{"compound": "WNbS2Te2", "system": "two-dimensional structure, ε_biax = +0.5% in plane", "method": "GGA-PBEsol", "remark": "doubtful", "vacuum work function [eV]": 4.90}
{"compound": "cubic GeSe", "method": "PET-OMat-S (machine-learned potential)", "cell volume per atom [Å3/atom]": 22.8, "experiment": "GeSe (Pnma): volume = 22.91 Å³/atom (diffraction)"}